DFT results

| Compound | Symmetry | Case | Method | Remark | Result | experimental value |
|---|---|---|---|---|---|---|
| VSc₃P₄ | #156 | - | PET-OMat-S (machine-learned potential) | - | G_Hill 63.42 GPa; VRH Young's modulus 157.7 GPa; C11 156.9 GPa; C12 58.16 GPa; C13 75.81 GPa; C33 199.1 GPa | - |
| CrCu₂S₄ | #121 | - | r²SCAN+rVV10 | - | enthalpy of formation -0.50 eV atom⁻¹ | - |
| ordered Mg₀.₂Hg₀.₈S₀.₂Te₀.₈ | #119 | at 4.5 gigapascals | r2SCAN | - | a 4.460 Å; c 30.52 Å; calculated density 7.490 g cm⁻³; average nearest-neighbor distance ⟨dNN⟩ 2.677 Å; shortest center-to-vertex distance in the Hg coordination polyhedron 2.556 Å; first-shell Hg bond distance (max.) 2.766 Å | - |
| CaI₂ | #166 | - | HSE06+D3(BJ) | - | theoretical band gap 4.38 eV | CaI2 (P-3m1): band gap = 6.0 eV |
| Ag₆P₂O₆SeS | #146 | - | r2SCAN | - | enthalpy of formation -0.40 eV atom⁻¹ | - |
| Ta₂HfC₃ | #71 | - | TM | - | density of states within about 0.2 eV of the Fermi energy 0.273 states/eV per atom | - |
| GaIr₂Mg | #123 | - | HSE06 | - | mean atomic volume 14.0 Å³/atom | - |
| L12 Pt3Sn | Pm-3m | -2% biaxial strain in the (001) plane | r2SCAN | without LO-TO splitting | highest-frequency Γ mode without LO–TO splitting 183 1/cm | - |
| HgIrCu₂ | #123 | - | PBEsol | - | elastic Debye temperature θD 282.5 K | - |
| β-Sn | #141 | -0.5% uniaxial strain parallel to [001] | r²SCAN-L | - | mean atomic volume 28.1 Å³/atom | unstrained Sn (I41/amd): volume = 27.06 Å³/atom (298 K, diffraction) |
| Pt₄TaHf | #65 | - | LAK | - | theoretical band gap 0.00 eV | - |
| half-Heusler PtTiGe | #216 | +1% uniaxial strain parallel to [001] | LDA | - | ΔE vs. the undeformed cell 0.611 meV per atom; applied uniaxial stress (σ > 0 for tension) 1.159 GPa | - |